MACE-MPA-0 (machine-learned potential) predicts that Sr2TiNbO6 [P4/mmm] has a polycrystalline shear modulus in the Voigt-Reuss-Hill approximation of 90.18 GPa, a modulus of elasticity (Hill average) of 230.5 GPa, an elastic tensor component C11 of 331.1 GPa, an elastic tensor component C12 of 92.75 GPa, an elastic tensor component C13 of 97.53 GPa and an elastic tensor component C33 of 318.7 GPa.
EAM (force field) gives Co3Au5 [P4mm] a polycrystalline shear modulus in the Voigt-Reuss-Hill approximation of 38.63 GPa, a modulus of elasticity (Hill average) of 108.0 GPa, an elastic tensor component C11 of 235.3 GPa, an elastic tensor component C12 of 137.4 GPa, an elastic tensor component C13 of 164.9 GPa and an elastic tensor component C33 of 182.6 GPa.
MACE-MPA-0 (machine-learned potential) predicts that orthorhombic O4TeZn [Pnma, orthorhombic] has a polycrystalline shear modulus in the Voigt-Reuss-Hill approximation of 18.90 GPa, a modulus of elasticity (Hill average) of 50.12 GPa, a ν_VRH of 0.326, a polycrystalline longitudinal sound velocity of 3.843 km s⁻¹, a transverse sound velocity vt of the polycrystalline aggregate of 1.952 km s⁻¹ and a θD from the mean sound velocity of 268.1 K.
MACE-MPA-0 (machine-learned potential) predicts that orthorhombic HfSi2Ta [Pmmm, orthorhombic] has a polycrystalline shear modulus in the Voigt-Reuss-Hill approximation of 54.15 GPa, a modulus of elasticity (Hill average) of 144.3 GPa, a ν_VRH of 0.333, a polycrystalline longitudinal sound velocity of 4.554 km s⁻¹, a transverse sound velocity vt of the polycrystalline aggregate of 2.281 km s⁻¹ and a θD from the mean sound velocity of 298.8 K.
SevenNet-l3i5 (machine-learned potential) predicts that tetragonal IrO4V [P-421m, tetragonal] (remark: doubtful: it relaxed to a cell whose proportions differ from the given one's by over 8%) has a polycrystalline shear modulus in the Voigt-Reuss-Hill approximation of 76.59 GPa, a modulus of elasticity (Hill average) of 205.3 GPa, an elastic tensor component C11 of 257.0 GPa, an elastic tensor component C12 of 201.0 GPa, an elastic tensor component C13 of 161.0 GPa and an elastic tensor component C33 of 383.6 GPa.
SevenNet-0 (machine-learned potential) gives cubic Co4NbW [F-43m, cubic] a polycrystalline shear modulus in the Voigt-Reuss-Hill approximation of 62.01 GPa, a modulus of elasticity (Hill average) of 170.9 GPa, an elastic tensor component C11 of 295.0 GPa, an elastic tensor component C12 of 203.2 GPa, an elastic tensor component C44 of 75.86 GPa and a ν_VRH of 0.378.
MACE-MPA-0 (machine-learned potential) predicts that orthorhombic CoTe2Zn [Pmmm, orthorhombic] has a polycrystalline shear modulus in the Voigt-Reuss-Hill approximation of 28.37 GPa, a modulus of elasticity (Hill average) of 73.51 GPa, a highest Γ-point phonon frequency of the simulation cell of 148.2 1/cm, a ν_VRH of 0.295, a polycrystalline longitudinal sound velocity of 3.617 km s⁻¹ and a transverse sound velocity vt of the polycrystalline aggregate of 1.949 km s⁻¹.
MACE-MPA-0 (machine-learned potential) predicts that NaInFe4O8 [F-43m] (remark: not the ground state) has a polycrystalline shear modulus in the Voigt-Reuss-Hill approximation of 49.56 GPa, a modulus of elasticity (Hill average) of 131.5 GPa, an elastic tensor component C11 of 164.1 GPa, an elastic tensor component C12 of 106.9 GPa and an elastic tensor component C44 of 71.62 GPa.
Experiment gives Al (Fm-3m) a shear modulus of 26 GPa (bulk), a Young's modulus of 70 GPa (bulk), a C11 of 107 GPa (single crystal, 300 K), a C12 of 63 GPa (cubic, single crystal, 298 K) and a C44 of 29 GPa (face-centred cubic, literature experiment). EAM (force field) gives fcc aluminum a polycrystalline shear modulus in the Voigt-Reuss-Hill approximation of 29.43 GPa, a modulus of elasticity (Hill average) of 78.43 GPa, an elastic tensor component C11 of 112.7 GPa, an elastic tensor component C12 of 60.75 GPa and an elastic tensor component C44 of 32.00 GPa.
SevenNet-0 (machine-learned potential) predicts that orthorhombic O6Pb2SnTi [Pmm2, orthorhombic] has a polycrystalline shear modulus in the Voigt-Reuss-Hill approximation of 30.41 GPa, a modulus of elasticity (Hill average) of 78.57 GPa, a ν_VRH of 0.292, a polycrystalline longitudinal sound velocity of 3.730 km s⁻¹, a transverse sound velocity vt of the polycrystalline aggregate of 2.022 km s⁻¹ and a θD from the mean sound velocity of 271.7 K.
GFN1-xTB (tight binding) gives rhombohedral N8PbSi5 [R-3m, rhombohedral] a polycrystalline shear modulus in the Voigt-Reuss-Hill approximation of 157.1 GPa, a modulus of elasticity (Hill average) of 377.1 GPa, an elastic tensor component C11 of 422.1 GPa, an elastic tensor component C12 of 97.27 GPa and an elastic tensor component C13 of 106.4 GPa.
GFN1-xTB (tight binding) gives trigonal GeSi6Sn5 [P3m1, trigonal] a polycrystalline shear modulus in the Voigt-Reuss-Hill approximation of 19.30 GPa, a modulus of elasticity (Hill average) of 52.41 GPa, an elastic tensor component C11 of 80.52 GPa, an elastic tensor component C12 of 46.95 GPa, an elastic tensor component C13 of 46.76 GPa and an elastic tensor component C33 of 120.5 GPa.
Experimentally, AlSb (F-43m) has a shear modulus of 31.1 GPa (zincblende, isotropic polycrystal average), a Young's modulus of 83 GPa (polycrystal, 298 K), a C11 of 89.4 GPa (300 K), a C12 of 44.2 GPa (ZnS type, single crystal, adiabatic) and a C44 of 41.55 GPa (sphalerite, 300 K, ultrasonic wave propagation). vdW-DF2 gives AlSb [F-43m] a polycrystalline shear modulus in the Voigt-Reuss-Hill approximation of 26.73 GPa, a modulus of elasticity (Hill average) of 65.49 GPa, an elastic tensor component C11 of 64.99 GPa, an elastic tensor component C12 of 27.06 GPa and an elastic tensor component C44 of 33.64 GPa.
MACE-MPA-0 (machine-learned potential) predicts that tetragonal ordered HgSe0.25Te0.75 [P-4m2, tetragonal] has a polycrystalline shear modulus in the Voigt-Reuss-Hill approximation of 14.00 GPa, a modulus of elasticity (Hill average) of 37.32 GPa, an elastic tensor component C11 of 61.09 GPa, an elastic tensor component C12 of 19.30 GPa, an elastic tensor component C13 of 31.93 GPa and an elastic tensor component C33 of 46.79 GPa.
DFT (LDA) gives cubic AsCa3Cl3 [Pm-3m, cubic] a polycrystalline shear modulus in the Voigt-Reuss-Hill approximation of 29.86 GPa, a modulus of elasticity (Hill average) of 73.48 GPa, an elastic tensor component C11 of 110.8 GPa, an elastic tensor component C12 of 12.68 GPa and an elastic tensor component C44 of 21.16 GPa.
Measurements on Au (Fm-3m) find a shear modulus of 27.8 GPa (298 K), a Young's modulus of 82.7 GPa (298 K), a C11 of 186 GPa (fcc, single crystal, 298 K), a C12 of 157 GPa (fcc, single crystal, 298 K), a C44 of 40 GPa (single crystal) and a Poisson's ratio of 0.42 (fcc). EAM (force field) gives face-centered cubic gold a polycrystalline shear modulus in the Voigt-Reuss-Hill approximation of 27.53 GPa, a modulus of elasticity (Hill average) of 78.30 GPa, an elastic tensor component C11 of 186.5 GPa, an elastic tensor component C12 of 157.5 GPa, an elastic tensor component C44 of 42.21 GPa and a ν_VRH of 0.422.
DFT (r2SCAN) gives trigonal Cd3S2Se [P-3m1, trigonal] a polycrystalline shear modulus in the Voigt-Reuss-Hill approximation of 36.76 GPa, a modulus of elasticity (Hill average) of 95.31 GPa, an elastic tensor component C11 of 126.2 GPa, an elastic tensor component C12 of 53.50 GPa and an elastic tensor component C13 of 54.42 GPa.
Experimentally, SnTe (Fm-3m) has a shear modulus of 20.8 GPa (isotropic average of measured elastic constants), a Young's modulus of 51.2 GPa (ultrasonic pulse echo), a C11 of 109.3 GPa (cubic, 293 K), a C12 of 7.5 GPa (298 K), a C44 of 9.7 GPa (rock salt, 293 K) and a Poisson's ratio of 0.3 (ultrasonic pulse echo). AM05 predicts that rock-salt SnTe [Fm-3m] has a polycrystalline shear modulus in the Voigt-Reuss-Hill approximation of 30.33 GPa, a modulus of elasticity (Hill average) of 74.29 GPa, an elastic tensor component C11 of 131.2 GPa, an elastic tensor component C12 of 1.81 GPa, an elastic tensor component C44 of 17.26 GPa and a ν_VRH of 0.225.
MACE-MPA-0 (machine-learned potential) predicts that BaPtCd [P-6m2] has a polycrystalline shear modulus in the Voigt-Reuss-Hill approximation of 12.50 GPa, a modulus of elasticity (Hill average) of 34.37 GPa, an elastic tensor component C11 of 73.21 GPa, an elastic tensor component C12 of 62.84 GPa, an elastic tensor component C13 of 25.59 GPa and an elastic tensor component C33 of 57.05 GPa.
PET-OMat-S (machine-learned potential) predicts that Al4PAs3 [Amm2] has a polycrystalline shear modulus in the Voigt-Reuss-Hill approximation of 40.86 GPa and a modulus of elasticity (Hill average) of 102.8 GPa.
DFT (LDA) predicts that rhombohedral As2BePb [R3m, rhombohedral] (remark: doubtful) has a polycrystalline shear modulus in the Voigt-Reuss-Hill approximation of 31.42 GPa, a modulus of elasticity (Hill average) of 80.77 GPa, an elastic tensor component C11 of 104.9 GPa, an elastic tensor component C12 of 38.08 GPa, an elastic tensor component C13 of 36.56 GPa and an elastic tensor component C33 of 135.9 GPa.
MACE-MPA-0 (machine-learned potential) gives LaTiO2Se [P4/mmm] a polycrystalline shear modulus in the Voigt-Reuss-Hill approximation of 38.62 GPa, a modulus of elasticity (Hill average) of 105.8 GPa, an elastic tensor component C11 of 248.1 GPa, an elastic tensor component C12 of 164.2 GPa, an elastic tensor component C13 of 48.52 GPa and an elastic tensor component C33 of 228.2 GPa.
DFT (r2SCAN) predicts that tetragonal AsMgNa [P4/nmm, tetragonal] has a polycrystalline shear modulus in the Voigt-Reuss-Hill approximation of 22.71 GPa, a modulus of elasticity (Hill average) of 56.44 GPa, an elastic tensor component C11 of 84.46 GPa, an elastic tensor component C12 of 4.86 GPa and an elastic tensor component C13 of 20.35 GPa.
PBE+D3(BJ) predicts that CaCdI4 [P2/m] has a polycrystalline shear modulus in the Voigt-Reuss-Hill approximation of 8.00 GPa, a modulus of elasticity (Hill average) of 20.44 GPa and a ν_VRH of 0.278.
MACE-MPA-0 (machine-learned potential) gives rhombohedral PbTe2Zn [R-3m, rhombohedral] a polycrystalline shear modulus in the Voigt-Reuss-Hill approximation of 10.49 GPa, a modulus of elasticity (Hill average) of 29.22 GPa, an elastic tensor component C11 of 55.16 GPa, an elastic tensor component C12 of 43.66 GPa, an elastic tensor component C13 of 34.65 GPa and an elastic tensor component C33 of 73.38 GPa.
PET-MAD-S 1.6 (machine-learned potential) gives Sn3Ge4Si3 [Cm] a polycrystalline shear modulus in the Voigt-Reuss-Hill approximation of 34.59 GPa, a modulus of elasticity (Hill average) of 87.22 GPa, a ν_VRH of 0.261, a HV (empirical estimate) of 5.223 GPa, a polycrystalline longitudinal sound velocity of 4.736 km s⁻¹ and a transverse sound velocity vt of the polycrystalline aggregate of 2.694 km s⁻¹.
GFN1-xTB (tight binding) predicts that trigonal Al3As5Ga3Sb [P3m1, trigonal] has a polycrystalline shear modulus in the Voigt-Reuss-Hill approximation of 23.30 GPa, a modulus of elasticity (Hill average) of 61.97 GPa, an elastic tensor component C11 of 95.03 GPa, an elastic tensor component C12 of 50.56 GPa, an elastic tensor component C13 of 36.40 GPa and an elastic tensor component C33 of 109.1 GPa.
SevenNet-l3i5 (machine-learned potential) gives HgZnSe2 [P3m1] a polycrystalline shear modulus in the Voigt-Reuss-Hill approximation of 15.80 GPa, a modulus of elasticity (Hill average) of 42.64 GPa, an elastic tensor component C11 of 65.83 GPa, an elastic tensor component C12 of 38.20 GPa, an elastic tensor component C13 of 32.34 GPa and an elastic tensor component C33 of 89.68 GPa.
PET-OMat-S (machine-learned potential) gives orthorhombic Ba2PbSb2 [Cmc21, orthorhombic] a polycrystalline shear modulus in the Voigt-Reuss-Hill approximation of 11.80 GPa, a modulus of elasticity (Hill average) of 30.68 GPa, a ν_VRH of 0.300, a polycrystalline longitudinal sound velocity of 2.643 km s⁻¹, a transverse sound velocity vt of the polycrystalline aggregate of 1.412 km s⁻¹ and a θD from the mean sound velocity of 136.5 K.
MACE-MPA-0 (machine-learned potential) gives rhombohedral cadmium metastannate (CdSnO3) [R32, rhombohedral] a polycrystalline shear modulus in the Voigt-Reuss-Hill approximation of 47.27 GPa, a modulus of elasticity (Hill average) of 127.3 GPa, an elastic tensor component C11 of 225.0 GPa, an elastic tensor component C12 of 132.7 GPa, an elastic tensor component C13 of 90.05 GPa and an elastic tensor component C33 of 186.4 GPa.
PET-OMat-S (machine-learned potential) predicts that L12 MnNi3 [Pm-3m, cubic] has a polycrystalline shear modulus in the Voigt-Reuss-Hill approximation of 90.45 GPa, a modulus of elasticity (Hill average) of 232.0 GPa, an elastic tensor component C11 of 246.6 GPa, an elastic tensor component C12 of 143.7 GPa and an elastic tensor component C44 of 131.9 GPa.
MACE-MPA-0 (machine-learned potential) predicts that TaNbP2 [Pmm2] has a polycrystalline shear modulus in the Voigt-Reuss-Hill approximation of 111.7 GPa, a modulus of elasticity (Hill average) of 280.2 GPa, a ν_VRH of 0.255, a polycrystalline longitudinal sound velocity of 6.140 km s⁻¹, a transverse sound velocity vt of the polycrystalline aggregate of 3.524 km s⁻¹ and a θD from the mean sound velocity of 467.4 K.